When ZrPd2In (space group No. 194) is calculated with DFT-PBEsol, the lowest optical phonon at the zone centre (negative if imaginary) is 58.56 cm⁻¹, the resistivity from phonons at 300 K (in the basal plane) is 21.04 μΩ cm, the resistivity from phonons at 300 K (along c) is 28.40 μΩ cm, the electron-phonon coupling constant λ is 0.398 and the electrons' mean free path at 300 K is 5.500 nm. In the lab, ZrPd2In (Fm-3m) shows an electron–phonon coupling constant of 0.56 (polycrystal, by McMillan's formula, McMillan formula). When RuCuBi2O6 (space group No. 146) (P = 2 GPa) is calculated with HISS (remark: not the ground state), the largest spin moment on one atom is 1.782 μB. When Cu3Au-type Mn3Ge (under uniaxial strain of -1.2% in the [001] direction) is calculated with DFT-PBEsol, the calculated band gap is 0.00 eV. Measurements on unstrained Mn3Ge (phase not stated) find a band gap of 0 eV (a metal, no gap). When CaIrSn (space group No. 129) (P = 6 GPa) is calculated with DFT (r2SCAN) (remark: without LO-TO splitting), the top optical phonon is 236 cm-1. When Hf2MoSiC4 (space group P3m1) is calculated with PET-OMAD-S (machine-learned potential), the volume is 13.6 Å³/atom. We ran SCAN on LiAu (space group No. 123) (superlattice, 3/3 stacking) and found that its volume is 16.7 Å³/atom. When MoVSe4 (space group No. 187) is calculated with r²SCAN+rVV10, the volume is 20.6 Å³/atom. When Ti2Au (space group No. 139) is calculated with DFT (r2SCAN), the volume is 17.0 Å³/atom.